At the DFT-PBEsol level, InGaAlP3 (Imm2) (+1% biaxial strain in the (001) plane) shows a low-frequency dielectric constant of 12.6.

At the SCAN level, InP (-2% (001) biaxial strain) shows an average volume per atom of 24.9 A^3/atom. In experiments on unstrained InP (F-43m), the volume is 25.03 Å³/atom (diffraction).

At the GFN1-xTB (tight binding) level, GeSi7 (P-43m) (under biaxial strain of -3.6% in the (001) plane, other dimensions fixed) (remark: without LO-TO splitting) shows a highest Γ-point phonon frequency of 501 1/cm.

At the DFT-PBEsol level, MnTe (Fm-3m) (remark: not the ground state) shows a ΔE_f of 0.06 eV per atom. Experiment gives MnTe (P63/mmc) a formation enthalpy of -26.6 kcal/mol (298 K, calorimetry).

According to PBE0@PBE, Al4P3As (Amm2) (under biaxial strain of -3.6% in the (001) plane, other dimensions fixed) has a calculated E_gap of 2.31 eV.

According to PBE+D3(BJ), ZrSe2 (P-3m1) (-1.5% uniaxial strain along [11-20]) has a lattice constant a of 3.728 angstrom, a c-axis lattice parameter of 6.026 angstrom, a crystallographic density D_x of 5.758 g/cm^3, a nearest-neighbor distance averaged over all atoms of 2.674 angstrom, a smallest first-neighbour distance of zirconium of 2.674 angstrom and a largest Zr–ligand distance in the first coordination shell of 2.684 angstrom. When unstrained ZrSe2 (C6, P-3m1) is measured, a = 3.76, c = 6.15 Å (Zr-rich Zr1+xSe2, x 0.05 to 0.08). When unstrained ZrSe2 (P-3m1) is measured, the density is 5.47 g/cm³.

According to PBE+D3(BJ), CuPt-ordered In2AsSb (remark: doubtful) has a D(E) averaged from about 0.2 eV below to about 0.2 eV above E_F of 0.030 states/eV per atom.

At the DFT-PBEsol level, Li7NbO6 (R3) (under biaxial strain of +3% in the (10-10) plane, other dimensions fixed) shows a hole conductivity effective mass (directional harmonic mean) of 1.281 m₀, a total energy per atom referenced to zero strain of 10.14 meV atom⁻¹ and a ⟨σ_∥⟩ (tension positive) of 6.152 GPa.